When UMn2Ge2 (space group I4/mmm) is calculated with PBEsol, the lattice constant a is 3.857 Å, the lattice constant c is 10.63 Å, the density is 10.35 g/cm³, the mean distance to the nearest neighbour is 2.512 Å, the shortest distance from Mn to its first shell of neighbours is 2.390 Å and the longest distance from Mn to its first shell of neighbours is 2.390 Å. Measurements on it find a = 3.989, c = 10.76 Å (diffraction).
We ran r²SCAN on Ca2RuIrO6 (space group C2/m) and found that its lattice constant a is 9.809 Å, its lattice constant b is 3.160 Å, its lattice constant c is 7.309 Å, its density is 6.882 g/cm³, its mean distance to the nearest neighbour is 2.069 Å and its β of the conventional cell is 90.05 °.
When Zn6SSe4Te (space group P3m1) is calculated with PBEsol, the lattice constant a is 4.002 Å, the lattice constant c is 19.72 Å, the density is 5.269 g/cm³ and the mean distance to the nearest neighbour is 2.430 Å.
We ran HSE06 on chalcopyrite copper gallium sulfide (-1.2% biaxial strain in the (110) plane) and found that its lattice constant a is 5.350 Å, its lattice constant c is 10.41 Å, its density is 4.403 g/cm³, its mean distance to the nearest neighbour is 2.285 Å, its shortest distance from S to its first shell of neighbours is 2.278 Å and its longest distance from S to its first shell of neighbours is 2.315 Å. As measured, unstrained CuGaS2 (I-42d) has a = 5.36 Å (298 K) and a density of 4.45 g/cm³ (single crystal).
When Y3ZnGa2 (space group P4/mmm) is calculated with r²SCAN, the lattice constant a is 3.545 Å, the lattice constant c is 10.80 Å, the density is 5.771 g/cm³ and the mean distance to the nearest neighbour is 3.078 Å.
When stannite Cu2CdSnS4 (space group I-42m) (+0.5% uniaxial strain along [110]) is calculated with HSE06, the lattice constant a is 5.632 Å, the lattice constant c is 10.88 Å, the density is 4.683 g/cm³, the mean distance to the nearest neighbour is 2.379 Å, the shortest distance from Sn to its first shell of neighbours is 2.416 Å and the longest distance from Sn to its first shell of neighbours is 2.417 Å. Experimentally, unstrained Cu2CdSnS4 (stannite, I-42m) has a density of 4.778 g/cm³ (300 K, X-ray). Experimentally, unstrained Cu2CdSnS4 (tetragonal, I-42m) has a = 5.586 Å.
When Co5Pd2Ni (space group R3m) is calculated with PBEsol, the lattice constant a is 2.562 Å, the lattice constant c is 49.21 Å, the density is 10.09 g/cm³ and the mean distance to the nearest neighbour is 2.461 Å.
We ran r2SCAN+D3(BJ) on C28H26N4S4 (space group P-1) (at 4.5 GPa) and found that its lattice constant a is 5.004 Å, its lattice constant b is 6.494 Å, its lattice constant c is 17.16 Å, its density is 1.763 g/cm³, its mean distance to the nearest neighbour is 1.195 Å and its shortest distance from S to its first shell of neighbours is 1.719 Å. In the lab, C28H26N4S4 (P-1) shows a = 5.27, b = 7.28, c = 18.461 Å (single crystal, 133 K, single-crystal X-ray diffraction, on the paper's own axes).
When SnGe3Se2Te2 (space group Pm) is calculated with rev-vdW-DF2, the lattice constant a is 4.288 Å, the lattice constant b is 4.147 Å, the lattice constant c is 12.08 Å, the density is 5.826 g/cm³, the mean distance to the nearest neighbour is 2.703 Å and the β of the conventional cell is 95.78 °.
When Ba2PtCuSb2 (space group P-6m2) is calculated with r²SCAN, the lattice constant a is 4.570 Å, the lattice constant c is 9.836 Å, the density is 7.252 g/cm³, the mean distance to the nearest neighbour is 2.954 Å, the shortest distance from Cu to its first shell of neighbours is 2.638 Å and the longest distance from Cu to its first shell of neighbours is 2.638 Å.
We ran PBEsol on NbAl2Co (space group I4/mmm) (spins ferromagnetic) and found that its lattice constant a is 3.807 Å, its lattice constant c is 7.885 Å, its density is 5.982 g/cm³ and its mean distance to the nearest neighbour is 2.692 Å.
We ran r²SCAN on ordered ScTa0.5Nb0.5O4 (space group Pnc2) (at 8 GPa) and found that its lattice constant a is 4.977 Å, its lattice constant b is 4.472 Å, its lattice constant c is 12.06 Å, its density is 6.084 g/cm³, its mean distance to the nearest neighbour is 1.952 Å and its shortest distance from O to its first shell of neighbours is 1.883 Å.
We ran r²SCAN on InGa3Al2N6 (space group R3) (-1% biaxial strain in the (11-20) plane) and found that its lattice constant a is 5.547 Å, its lattice constant c is 15.44 Å, its density is 5.547 g/cm³, its mean distance to the nearest neighbour is 1.920 Å, its shortest distance from In to its first shell of neighbours is 2.112 Å and its longest distance from In to its first shell of neighbours is 2.129 Å.
When La3GeS2 (space group C2/c) is calculated with r²SCAN, the lattice constant a is 7.380 Å, the lattice constant b is 12.78 Å, the lattice constant c is 7.404 Å, the density is 5.584 g/cm³, the mean distance to the nearest neighbour is 3.010 Å and the β of the conventional cell is 109.5 °.
When PdGa2F8 (space group C2/m) (at 4 GPa) is calculated with r2SCAN+rVV10, the lattice constant a is 11.03 Å, the lattice constant b is 5.070 Å, the lattice constant c is 4.624 Å, the density is 5.557 g/cm³, the mean distance to the nearest neighbour is 1.869 Å and the shortest distance from Ga to its first shell of neighbours is 1.771 Å.
We ran r²SCAN on cobalt monoboride (CoB) (space group I4_1/amd) (+1% biaxial strain in the (001) plane) and found that its lattice constant a is 2.959 Å, its lattice constant c is 14.14 Å, its density is 7.485 g/cm³, its mean distance to the nearest neighbour is 1.916 Å, its shortest distance from B to its first shell of neighbours is 1.805 Å and its longest distance from B to its first shell of neighbours is 1.805 Å. Experiment gives unstrained CoB (orthorhombic, Pnma) a density of 7.32 g/cm³.
When Sr2Ti2Sb2OF2 (space group I4/mmm) (+2% biaxial strain in the (001) plane) is calculated with r²SCAN, the lattice constant a is 4.188 Å, the lattice constant c is 20.62 Å, the density is 5.220 g/cm³, the mean distance to the nearest neighbour is 2.450 Å, the shortest distance from F to its first shell of neighbours is 2.498 Å and the longest distance from F to its first shell of neighbours is 2.498 Å. As measured, unstrained Sr2Ti2Sb2OF2 (I4/mmm) has a = 4.109 Å.
When ErZrBi (space group P4/nmm) (at 4.5 GPa) is calculated with PBEsol, the lattice constant a is 4.314 Å, the lattice constant c is 8.015 Å, the density is 10.41 g/cm³, the mean distance to the nearest neighbour is 3.070 Å, the shortest distance from Er to its first shell of neighbours is 3.094 Å and the longest distance from Er to its first shell of neighbours is 3.456 Å.
When CaScSb2 (space group I4/mmm) (+3.6% biaxial strain in the (001) plane) is calculated with r²SCAN, the lattice constant a is 4.679 Å, the lattice constant c is 21.98 Å, the density is 4.534 g/cm³, the mean distance to the nearest neighbour is 3.090 Å, the shortest distance from Sc to its first shell of neighbours is 2.904 Å and the longest distance from Sc to its first shell of neighbours is 3.309 Å.
When W17O47 (space group P2/m) is calculated with PBEsol, the lattice constant a is 12.33 Å, the lattice constant b is 3.789 Å, the lattice constant c is 18.87 Å, the density is 7.487 g/cm³, the mean distance to the nearest neighbour is 1.877 Å and the β of the conventional cell is 102.6 °. Measurements on it find a = 18.84, b = 3.787, c = 12.33 Å (diffraction, on the paper's own axes).
We ran HSE06 on ordered Ga0.75Al0.25P0.5As0.5 (space group Fmm2) and found that its lattice constant a is 7.870 Å, its lattice constant b is 7.872 Å, its lattice constant c is 11.14 Å, its density is 4.311 g/cm³, its mean distance to the nearest neighbour is 2.396 Å and its shortest distance from P to its first shell of neighbours is 2.380 Å.
When CuGaSnSe4 (space group I-4) (+2% biaxial strain in the (001) plane) is calculated with HSE06, the lattice constant a is 5.769 Å, the lattice constant c is 10.91 Å, the density is 5.195 g/cm³, the mean distance to the nearest neighbour is 2.457 Å, the shortest distance from Cu to its first shell of neighbours is 2.476 Å and the longest distance from Cu to its first shell of neighbours is 2.476 Å. When unstrained CuGaSnSe4 (tetragonal) is measured, the density is 5.49 g/cm³ (directly measured).
We ran PBEsol on Hf3ZrCN2 (space group R3m) (+1.5% uniaxial strain along [11-20]) and found that its lattice constant a is 3.207 Å, its lattice constant c is 31.52 Å, its density is 11.72 g/cm³, its mean distance to the nearest neighbour is 2.226 Å, its shortest distance from C to its first shell of neighbours is 2.214 Å and its longest distance from C to its first shell of neighbours is 2.300 Å.
We ran r²SCAN on RbKNaCuF6 (space group F-43m) and found that its lattice constant a is 8.266 Å, its density is 3.823 g/cm³ and its mean distance to the nearest neighbour is 2.139 Å.